First-principles data

[PBE+D3(BJ)] MoTaS4 (No. 164): a = 3.228 Å, unit cell dimension c = 24.04 Å
[r2SCAN meta-GGA] gallium antimonide, Cd_Ga, 25% Cd doping: a = 6.217 Å, mean distance between the dopant and its 4 nearest neighbours = 2.761 Å, relative variation of the volume per atom = 4.150 %
[DFT (PBE)] W9Ge6Si10Sb2 (No. 8), pair in the close arrangement: a = 8.822 Å, b lattice parameter = 9.957 Å, unit cell dimension c = 9.962 Å, d_min(Sb–Sb) = 2.889 Å
[DFT (PBE)] bct tin (No. 139): a = 3.557 Å, unit cell dimension c = 4.425 Å, mass density = 7.044 g/cc, average nearest-neighbour interatomic distance = 3.349 Å, minimum interatomic distance = 3.349 Å; vs lab value: a = 3.182, c = 5.831 Å (diffraction); Sn (body-centred tetragonal, I41/amd): density = 7.28 g/cm³
[r2SCAN meta-GGA] NbTaAl2O8 (No. 30): a = 4.759 Å, b lattice parameter = 4.476 Å, unit cell dimension c = 11.29 Å
[DFT (PBE)] GaAl (R-3m): a = 2.914 Å, unit cell dimension c = 14.26 Å
[DFT (PBEsol)] VGe3 (No. 223), Si_Ge, 16.7% Si doping: a = 4.972 Å, mean distance between the dopant and its 14 nearest neighbours = 2.887 Å, relative variation of the volume per atom = -2.780 %
[DFT (PBE)] MoW2Si6 (No. 21): a = 4.616 Å, b lattice parameter = 8.005 Å, unit cell dimension c = 6.637 Å, mass density = 8.561 g/cc, average nearest-neighbour interatomic distance = 2.574 Å, minimum interatomic distance = 2.567 Å
[DFT (PBEsol)] ordered TiSi0.5Ge0.5 (No. 47), In_Si, 1/8 substitution: a = 3.661 Å, b lattice parameter = 3.792 Å, unit cell dimension c = 4.354 Å, mean distance between the dopant and its 12 nearest neighbours = 2.850 Å, relative variation of the volume per atom = 1.770 %
[r2SCAN+D3(BJ)] HfSnSe4 (P-3m1), I substituting for Se (next to 3 Hf), 1 in 16: a = 3.793 Å, unit cell dimension c = 12.59 Å, mean distance between the dopant and its 3 nearest neighbours = 2.960 Å, relative variation of the volume per atom = 1.570 %
[DFT (PBE)] RuCo (P2/m): a = 4.432 Å, b lattice parameter = 2.609 Å, unit cell dimension c = 6.359 Å, mass density = 10.84 g/cc, average nearest-neighbour interatomic distance = 2.538 Å, conventional unit cell angle β = 90.32 °
[DFT (PBE)] Ta3CN2 (No. 38): a = 2.935 Å, b lattice parameter = 9.233 Å, unit cell dimension c = 5.222 Å, mass density = 13.68 g/cc, average nearest-neighbour interatomic distance = 2.103 Å, minimum interatomic distance = 2.050 Å
[DFT (PBE)] Ga2AlP3 (P3m1): a = 3.882 Å, unit cell dimension c = 19.17 Å
[DFT (PBEsol)] MnRbSb (No. 129), Zn_Mn, 1 in every 8, with -1.5% equibiaxial strain parallel to (001) in the ordered crystal's frame: a = 4.497 Å, unit cell dimension c = 8.712 Å, mean distance between the dopant and its 4 nearest neighbours = 2.736 Å, relative variation of the volume per atom = -0.113 %
[DFT (PBEsol)] scandium tantalate (No. 65), N_O (next to 1 Sc and 2 Ta), -3% biaxial strain in the (100) plane ({110} in the parent tetragonal cell), 1/16 doping: a = 6.646 Å, b lattice parameter = 6.752 Å, unit cell dimension c = 3.019 Å, mean distance between the dopant and its 3 nearest neighbours = 2.013 Å, relative variation of the volume per atom = 0.276 %
[DFT (PBEsol)] NbTaC (No. 156): a = 3.103 Å, unit cell dimension c = 4.935 Å